Simulation summary

According to DFT (PBEsol), orthorhombic Sn$_2$BiTaO$_6$ (tin bismuth tantalum oxide) (space group Amm2) has a density of 7.436 g/cm³, a mean distance to the nearest neighbour of 2.043 Å, a lattice constant a of 7.970 Å, a lattice constant b of 6.492 Å, a lattice constant c of 6.244 Å and a mean distance from the Sn site to its 3 nearest neighbours of 2.216 Å.
At the DFT (PBE) level, Mn2AlC2 (space group Cmmm) shows a density of 5.884 g/cm³, a mean distance to the nearest neighbour of 1.983 Å, a lattice constant a of 2.603 Å, a lattice constant b of 12.84 Å, a lattice constant c of 2.717 Å and a mean distance from the C site to its 2 nearest neighbours of 1.604 Å.
At the DFT (PBE) level, tetragonal ordered Hf$_{0.5}$Zr$_{0.5}$O$_2$ (space group P$\bar{4}$m2) shows a density of 8.071 g/cm³, a mean distance to the nearest neighbour of 2.076 Å, a lattice constant a of 3.612 Å, a lattice constant c of 5.263 Å and a mean distance from the Zr site to its 4 nearest neighbours of 2.079 Å.
At the r2SCAN meta-GGA level, B2 ScAg shows a density of 6.345 g/cm³, a mean distance to the nearest neighbour of 2.962 Å, a lattice constant a of 3.420 Å and a mean distance from the Sc site to its 8 nearest neighbours of 2.962 Å. Experimentally, it has a = 3.412 Å (diffraction).